First-principles data

Ruthenium at the vanadium position (Ru$_\text{V}$) in zircon scandium vanadate was studied in the study of a defect (r2SCAN, against HSE06's band edges), where its E$_f$(defect) at E$_F$ = (E$_V$ + E$_C$)/2 for the most favorable chemical potentials equals 1.70 eV.
GaSbSi (P-3m1) was studied in r2SCAN+rVV10, where its crystallographic density D$_x$ equals 4.77 g/cm³, its decomposition energy (negative if stable) equals 139 meV per atom, its cohesion energy equals 3.55 eV per atom and its density of states at the Fermi level equals 0.03 per eV per atom.
Within RPBE, the (001) surface of Cu2Mo3Se4 (P-1) (slab: large) is found to have a DFT-RPBE OH adsorption energy of -0.032 eV.
Within r²SCAN, the Bi$_2$CaO$_6$ (2-1-12) surface (P-31m) is found to have a surface energy σ of 0.8 J/m^2.
Within HSE06, of the electrons alone, at long wavelengths, Ag2VO2(PO4) (C2/m) is found to have a linear birefringence of 0.135 and a refr. index of 1.964.
Within r²SCAN, BaGa$_3$LaO$_7$ (Cmm2) is found to have a volume of 15 Å³ per atom.
Within HSE06 with spin-orbit coupling where it matters, at 300 K, Cu2ZnSnTe2Se2 (C2) (carriers: holes) is found to have a HSE06 density-of-states hole mass m$_{dh}$ of 0.38 m₀.
LiGaGe-type lithium zinc antimonide was studied in HSE06, where its volume equals 20 Å³ per atom.
NaSe$_2$Y (Pmmn) was studied in r²SCAN, where its compression modulus equals 42 GPa.
the Fe$_4$V (115) surface (Fmmm) was studied in r²SCAN, where its WF equals 4.8 eV.
The (011) surface of Sr2InRuO6 (P21/c) was studied in r²SCAN, where its surface energy σ equals 1.5 J/m^2.
perovskite-type BEuRh$_3$ was studied in r2SCAN+rVV10, where its volume equals 15 Å³ per atom. In experiments on it, the volume is 14.69 Å³/atom (diffraction).